Calculated properties

According to PET-OMat-S (machine-learned potential), MnFeCo₂Ni₄ [Pmm2] has a cell volume per atom of 11 Å3/atom.
According to DFT-LDA, ordered Ge₀.₅Si₀.₅O₂ [P321] has a CBM effective mass of 0.86 m_0.
At the r2SCAN meta-GGA level, LaAgSb₂ [P4/nmm] (biaxially strained by +1.2% in the (100) plane) shows a total energy per atom referenced to zero strain of 2.617 meV per atom and a mean in-plane normal stress in the tension-positive convention of 1.297 GPa.
According to DFT (PBE), FeCo2Ni [Cmmm] has a magnetization M of 1.6 μ_B/atom.
Experimentally, unstrained ZnS (phase not stated) has a hole mass of 0.57 m_e (weighted average). According to r2SCAN meta-GGA, 8H-zinc sulphide (ε_biax = +1.6% in the (0001) plane, all other strains zero) has a direction-averaged hole mass m_h (harmonic mean) of 0.438 m_0, a total energy per atom referenced to zero strain of 5.476 meV per atom and a mean in-plane normal stress in the tension-positive convention of 2.940 GPa.
According to DFT (PBEsol), Ni8CO [P4/mmm] (+1% uniaxial strain along [001]) has a cell volume per atom of 10 Å3/atom.
According to DFT (PBEsol), SrSc₂ZrO₆ [R32] has a density of 4.857 g/cm³, an average nearest-neighbor distance of 2.039 angstrom, a lattice constant a of 5.614 angstrom, a lattice parameter c of 13.70 angstrom and a ⟨d_NN⟩ (Zr site, 3-fold coordination) of 1.995 angstrom.
According to vdW-DF-cx, ordered In₀.₂₅Ga₀.₇₅Te₀.₅Se₀.₅ [P3m1] (biaxially strained by -1.6% in the (0001) plane) has a cell volume per atom of 28 Å3/atom.
In the lab, GeS2 (I-42d) shows a volume of 22.88 Å³/atom (diffraction). According to optB88-vdW, GeS₂ (germanium(IV) sulfide) [I4̄2d] (remark: doubtful: it relaxed to a cell whose proportions differ from the given one's by over 8%) has a cell volume per atom of 24 Å3/atom.
According to HSE06@PBE, GaBP₂ [R3m] (biaxially strained by +1.6% in the (0001) plane) has a calculated band-gap energy of 1.4 eV.
At the PET-OMat-S (machine-learned potential) level, ordered Ba₀.₅Ca₀.₅MnO₃ [P6̄m2] shows a cell volume per atom of 13 Å3/atom.
According to DFT (PBEsol), Li₂NbSe₂ [P4̄m2] has a density of electronic states g(E) within roughly 0.2 eV on either side of the Fermi level of 0.734 states/eV per atom.
According to r2SCAN+rVV10, WPtS2Se2 [C2/m] (at 3 GPa) has a lattice constant a of 12.03 angstrom, a b lattice parameter of 3.445 angstrom, a lattice parameter c of 6.306 angstrom, a density of 8.623 g/cm³, an average nearest-neighbor distance of 2.429 angstrom and a smallest first-neighbour distance of platinum of 2.403 angstrom.
At the MACE-MPA-0 (machine-learned potential) level, Mg2Sn2SiO8 [C2/m] (remark: without LO-TO splitting) shows a highest phonon wavenumber at q = 0 (without LO–TO splitting) of 796 cm-1.
According to r2SCAN meta-GGA, LaCuSTe [P2₁/c] (ε_biax = +1.5% in the (010) plane, all other strains zero) has an average nearest-neighbor distance of 2.548 angstrom, a smallest first-neighbour distance of lanthanum of 2.899 angstrom and a maximum first-shell La–neighbour separation r_max of 3.723 angstrom.
According to DFT (PBE), Zr₃VN₄ [Pm3̄m] (ε_biax = +1% in the (001) plane, all other strains zero) has a density of electronic states g(E) within roughly 0.4 eV on either side of the Fermi level of 0.287 states/eV per atom, a highest spin magnetic moment among all atomic sites of 1.706 μ_B, a total energy per atom referenced to zero strain of 4.240 meV per atom and a mean in-plane normal stress in the tension-positive convention of 5.883 GPa.